[HSE] titanium(IV) oxide-II (Pbcn), +3% equibiaxial strain in (010): calculated electronic band gap = 3.63 eV; vs measured: TiO2 (Pbcn): optical gap 3.18 eV (nanostructure, roughly, taken as an indirect gap, at an unstated temperature, by EELS and diffuse reflectance, on a nanocrystalline powder)
[HSE06@PBE] trigonal GaB3N3P (P3m1): calculated electronic band gap = 1.39 eV
[HSE06@PBE] monoclinic MgZn2O3 (Cm), ordered, space group Cm, 44% unlike pairs: calculated electronic band gap = 3.44 eV; vs measured: MgZn2O3 (alloy, P63mc): band gap 3.99 eV (film, optical transmission)
[GLLB-SC] trigonal ScGe2SbS5 (P3m1): calculated electronic band gap = 1.23 eV
[DFT-LDA] trigonal InGaAlAs3 (P3m1): calculated electronic band gap = 0.16 eV
[PBE0@PBE] β-quartz silicon(IV) oxide, ε = +2% along [11-20], all other strain components zero: calculated electronic band gap = 8.03 eV; vs measured: unstrained SiO2 (quartz, P3121): band gap 9.0 eV (approximate)
[PBEsol+D3(BJ)] In2AlSb3 (P3m1) (remark: doubtful: the gap is so narrow that the bands may be crossed or inverted): calculated electronic band gap = 0.04 eV
[DFT-LDA] rhombohedral IrRu3 (R-3m): calculated electronic band gap = 0.00 eV
[HSE06@PBE] orthorhombic KYSn2O6 (Amm2), pressurized to 7.5 GPa: calculated electronic band gap = 3.75 eV
[PBE0] Sn2GeSi (R3m): calculated electronic band gap = 0.78 eV
[HSE] nickelous chloride (NiCl2), two-dimensional crystal: calculated electronic band gap = 4.18 eV
[DFT-LDA] trigonal VNbCN (P3m1): calculated electronic band gap = 0.00 eV